DFT results

GGA-PBEsol run on monoclinic Ni2PtSi4Ta [#6] finished: heat of formation = -0.4 eV atom⁻¹
r²SCAN run on hexagonal CrGe3Y [#194], spins ferromagnetic (remark: doubtful: it includes the strain energy of another functional's geometry) finished: heat of formation = -0.4 eV atom⁻¹
vdW-DF-cx run on tetragonal Bi3Hg [#139] finished: heat of formation = 0.0 eV atom⁻¹
GGA-PBE run on cubic lutetium stannate [#227] (remark: doubtful: it includes the strain energy of another functional's geometry) finished: heat of formation = -2.4 eV atom⁻¹
SevenNet-0 (machine-learned potential) run on monoclinic AlBiMg10 [#5] finished: heat of formation = 0.0 eV atom⁻¹
GGA-PBE run on LaLuAl2O6 [I-42m] (remark: doubtful: it includes the strain energy of another functional's geometry) finished: heat of formation = -3.2 eV atom⁻¹
r²SCAN run on cubic O6PbSrZr2 [#225] finished: heat of formation = -3.2 eV atom⁻¹
LAK run on orthorhombic MgTe3Zn2 [#44] (remark: doubtful: it includes the strain energy of another functional's geometry) finished: heat of formation = -0.7 eV atom⁻¹
r²SCAN run on trigonal GeIn3SbSe7 [#156] (remark: doubtful: it includes the strain energy of another functional's geometry) finished: heat of formation = -0.5 eV atom⁻¹
GGA-PBEsol run on Cs2Ge2Cl3Br3 [Cm] (remark: doubtful: it includes the strain energy of another functional's geometry) finished: heat of formation = -1.3 eV atom⁻¹
MACE-MPA-0+D3(BJ) (machine-learned potential) run on hexagonal GaInO6Y2 [#187] finished: heat of formation = -2.9 eV atom⁻¹
GGA-PBEsol run on rhombohedral CSiVZr [#160] finished: heat of formation = -0.5 eV atom⁻¹
revPBE run on hexagonal AlCNbTi [#187], P-6m2 order with 0% unlike pairs (remark: doubtful: it includes the strain energy of another functional's geometry) finished: heat of formation = -0.7 eV atom⁻¹
GGA-PBEsol run on cubic NaScSn [#216] finished: heat of formation = 0.2 eV atom⁻¹
PET-MAD-S 1.6 (machine-learned potential) run on monoclinic MoN2Ta [#12] finished: heat of formation = -0.8 eV atom⁻¹
rev-vdW-DF2 run on hexagonal BrIn2Sb [#187] finished: heat of formation = -0.2 eV atom⁻¹
PBE+D3(BJ) run on HfSSe [P3m1] finished: heat of formation = -1.5 eV atom⁻¹
GGA-PBEsol run on orthorhombic Al3Cu2Pt [#42] finished: heat of formation = -0.3 eV atom⁻¹
GGA-PBEsol run on tetragonal titanium orthosilicate [#109] finished: heat of formation = -2.9 eV atom⁻¹
PET-OMAD-S (machine-learned potential) run on trigonal C3PbSi3Sn [#156] finished: heat of formation = 0.4 eV atom⁻¹
PBE+U run on orthorhombic MnO8Sr4W [#65] finished: heat of formation = -2.8 eV atom⁻¹
GGA-PBE run on rhombohedral zinc silicon nitride [#160] (remark: doubtful: it includes the strain energy of another functional's geometry) finished: heat of formation = -0.5 eV atom⁻¹
PET-OMat-S (machine-learned potential) run on trigonal Al3GaIn2P6 [#156] finished: heat of formation = -0.4 eV atom⁻¹
r²SCAN run on orthorhombic KNiO3Y [#44] (remark: doubtful: it includes the strain energy of another functional's geometry) finished: heat of formation = -2.2 eV atom⁻¹
GGA-PBE run on tetragonal PbSe2Sn [#123] finished: heat of formation = -0.5 eV atom⁻¹
PET-OMAD-S (machine-learned potential) run on tetragonal Ga2Zn [#140] finished: heat of formation = 0.0 eV atom⁻¹
LDA run on cubic CdF3Li [#221] finished: heat of formation = -2.5 eV atom⁻¹
r²SCAN run on cubic CaHfNbO6Sr [#216] finished: heat of formation = -3.3 eV atom⁻¹
GGA-PBE run on monoclinic GePd4Si3 [#6] (remark: doubtful: it includes the strain energy of another functional's geometry) finished: heat of formation = -0.5 eV atom⁻¹
GGA-PBEsol run on monoclinic Au3Ni3Sn2 [#6] (remark: doubtful: it includes the strain energy of another functional's geometry) finished: heat of formation = -0.1 eV atom⁻¹
SevenNet-0+D3(BJ) (machine-learned potential) run on hexagonal Bi2GaInO6 [#187] finished: heat of formation = -1.5 eV atom⁻¹
GGA-PBE run on hexagonal hafnium(IV) silicate [#186] finished: heat of formation = -3.1 eV atom⁻¹ [expt.: HfSiO4 (I41/amd): formation enthalpy -2050 kJ/mol, or -3.542 eV/atom (powder, 298 K, drop solution calorimetry)]